Simulation summary

## Cu2HgSiSe4 in I-42m
r2SCAN meta-GGA results
atomic volume: 23 Å^3/atom

## TaRh2Al in I4/mmm
DFT (PBEsol) results
elastic Debye temperature θD: 361.7 K

## InGa3P2As2 in R3m
PET-OMat-S (machine-learned potential) results
remark: without LO-TO splitting
highest-frequency Γ mode without LO–TO splitting: 341 1/cm

## BN in Fmm2
BEEF-vdW results
remark: doubtful: it relaxed to a cell whose proportions differ from the given one's by over 8%
atomic volume: 10 Å^3/atom
observed: BN (F-43m): volume = 5.91 Å³/atom (diffraction)

## Lu2AlSn3O6 in C2/m
r2SCAN meta-GGA results
remark: without LO-TO splitting
highest-frequency Γ mode without LO–TO splitting: 596 1/cm

## Pt3Pd3Ag3AlIn2 in Cmm2
DFT (PBEsol) results
atomic volume: 16 Å^3/atom

## Cs2TeBr4I2 in I4/mmm
DFT (PBEsol) results
theoretical smallest direct gap: 1.900 eV

## AuCuAl2Te4 in I-42m
r²SCAN+SOC results
atomic volume: 29 Å^3/atom

## ordered Cd0.2Hg0.8S0.4Se0.6 in R3m
r²SCAN+rVV10 results
atomic volume: 27 Å^3/atom

## Au2PdSn in R3m
r2SCAN meta-GGA results
DOS within ~0.2 eV of EF: 0.390 states/eV per atom
Fermi velocity averaged over the Fermi surface: 8.521 10⁵ m/s
orientationally averaged unscreened plasma frequency: 6.506 eV
Drude plasma frequency for light polarized in the basal plane: 6.384 eV
c-axis unscreened plasma energy: 6.744 eV
directionally averaged resistivity–mean free path product: 10.93 10⁻¹⁶ Ω m²

## BiNbO4 in Cmc21, (001) in-plane biaxial strain of +2%, no out-of-plane cell relaxation
r2SCAN meta-GGA results
remark: doubtful: two programs disagree under PBEsol
shortest Bi–X distance (X in the first shell): 2.228 Å

## Pt3Hg2 in P-3m1
SevenNet-l3i5 (machine-learned potential) results
ΔHf: 0.1 eV/atom

## La2TeSeF2 in Amm2
DFT (PBEsol) results
maximum phonon frequency at Γ (simulation cell): 309.2 1/cm

## Cs3NaS in Pm-3m
SOGGA results
isotropic shear modulus μ (Hill approximation): 4.41 GPa
Hill-averaged Young's modulus: 11.24 GPa
c11: 20.74 GPa
c12: 2.07 GPa
c44: 2.53 GPa

## YCu4In in F-43m
DFT (PBEsol) results
atomic volume: 15 Å^3/atom

## LiRuF6 in P312, (11-20) in-plane biaxial strain of +2%
HSE06 hybrid DFT results
max. atomic spin moment ms: 1.894 μ_B
strain energy: 1.748 meV atom⁻¹
mean in-plane stress σ∥ (positive = tensile): 1.082 GPa

## ordered In1.5Ga0.5S2Te in Cm
r2SCAN meta-GGA results
static relative permittivity: 8

## HfTi2C3 in P-3m1, at 5 GPa
r2SCAN meta-GGA results
DOS within ~0.4 eV of EF: 0.122 states/eV per atom

## Co2C in Pnnm, +2.4% [100] uniaxial strain
HSE06 hybrid DFT results
remark: without LO-TO splitting
highest-frequency Γ mode without LO–TO splitting: 665 1/cm

## MoPt2-type WPt2, at 8 GPa
r2SCAN meta-GGA results
DOS within ~0.2 eV of EF: 0.520 states/eV per atom
Fermi velocity averaged over the Fermi surface: 6.003 10⁵ m/s

## Hf2Cd in I4/mmm, keeping the Hf2Sb lattice
DFT (PBEsol) results
ρλ figure of merit for basal-plane transport: 10.10 10⁻¹⁶ Ω m²
c-axis resistivity scaling figure of merit (ρ0λ): 15.03 10⁻¹⁶ Ω m²

## Li2MgI4 in Cmmm, keeping the Li2CdI4 lattice
DFT (PBEsol) results
remark: without LO-TO splitting
highest-frequency Γ mode without LO–TO splitting: 293 1/cm

## Ca2MgNSb in P4/mmm
r2SCAN meta-GGA results
ΔHf: -1.1 eV/atom

## HfTh2O3I6 in Cm
r²SCAN+D3(BJ) results
average electron effective mass: 0.64 m_e